Computed values

1. Zr5Ru in P4/mmm: HSE06 DOS within ~0.4 eV of EF 0.849 states/eV per atom
2. Ni2Pt2Co3Fe3 in P4mm: HSE06 (remark: doubtful: it includes the strain energy of another functional's geometry) E_f -0.34 eV/atom
3. Cu3MgSr3 in P21/m, neutral copper monovacancy (9-fold site), 28 atoms per supercell: SG4 DOS within ~0.4 eV of EF 0.622 states/eV per atom
4. LuNaPo2 (11-20) surface in R-3m, thickness t = 8.8 Å: r2SCAN electron affinity χ 3.02 eV
5. Bi4SnCd3Cu4 in P-43m: MACE-MPA-0 (machine-learned potential) bulk modulus 53 GPa
6. SrBa3Sb4H4 in P1: PET-OMat-S (machine-learned potential) E_f -0.63 eV/atom
7. Pd2Ta in I4/mmm: r2SCAN volume 15.8 Å^3/atom; vs measured: Pd2Ta (Immm): volume = 15.36 Å³/atom (diffraction)
8. Pt5GaBi in P4/mmm, Sn substituting for Bi, 1 in 4: r2SCAN substitution energy -1.10 eV
9. Al4InAsSb4 in R3m: SevenNet-l3i5 (machine-learned potential) (remark: without LO-TO splitting) highest phonon wavenumber at q = 0 (without LO–TO splitting) 311 cm-1
10. Ba8Ga3FeSe4 in Cm: r2SCAN volume 37.0 Å^3/atom
11. Rh2Ir3 in I4/mmm, neutral rhodium monovacancy, 25-atom simulation cell, Rh-rich chemical potentials: PBEsol defect formation energy 2.21 eV
12. Ti2NbC3 (11-20) surface in P-3m1, thickness t = 9.2 Å: r2SCAN+SOC DOS within ~0.2 eV of EF 0.366 states/eV per atom
13. RhMn2Se4 in P1: LDA DOS within ~0.4 eV of EF 0.526 states/eV per atom, spin polarisation near the Fermi level -20.37 %, largest on-site spin moment 3.828 Bohr magnetons
14. GaZn3Pt4Ca2 in P-4m2, neutral gallium-on-platinum antisite (site 1 of 3), 30 atoms per supercell: HSE06 DOS within ~0.4 eV of EF 0.311 states/eV per atom
15. Ga2Pt2ScCa in P-3m1, neutral platinum-on-gallium antisite, supercell size: 36 atoms, reference: pure elements: r2SCAN (remark: doubtful) defect formation energy 0.37 eV
16. In8Mg4Ba in C2/m, neutral magnesium self-interstitial, 26 atoms per supercell: r2SCAN (remark: doubtful: the result may have an error that comes from the set-up or the analysis) displacement d_max of the most displaced host atom 3.651 angstrom
17. marrite (PbAgAsS3), sulfur-site phosphorus (3-fold site), 1/12 substitution: r2SCAN lattice parameter along the a axis 5.923 angstrom, cell length b 12.79 angstrom, c lattice constant 7.527 angstrom, mean distance between the dopant and its 3 nearest neighbours 2.387 angstrom, change in cell volume per atom 0.357 %
18. Ag4SiSe4 in Cm, silver-site lead (site 2 of 3), 1/16 substitution: HSE06 (remark: doubtful: it includes the strain energy of another functional's geometry) substitution energy 0.39 eV
19. K2NaZnF6 in I4/m, Al substituting for Zn, 1 in 4: SG4 (remark: doubtful: it includes the strain energy of another functional's geometry) substitution energy -7.83 eV
20. WTiSi4 in C2/m: r2SCAN DOS within ~0.4 eV of EF 0.394 states/eV per atom
21. PdPt14W in P4/mmm, neutral tungsten-on-platinum antisite (site 2 of 5), 32 atoms per supercell: BEEF-vdW DOS within ~0.4 eV of EF 1.194 states/eV per atom
22. NiRhVTa5 in Pmm2: PBEsol bulk modulus 227 GPa
23. NbWS3Se in P3m1: r2SCAN DOS within ~0.4 eV of EF 0.370 states/eV per atom
24. La2SbO2 (101) surface in I4/mmm, thickness t = 3.8 Å: HSE06 theoretical E_gap 0.00 eV; vs measured: La2SbO2 (anti-ThCr2Si2 type tetragonal, I4/mmm): band gap = 0.17 eV (film, optical absorption)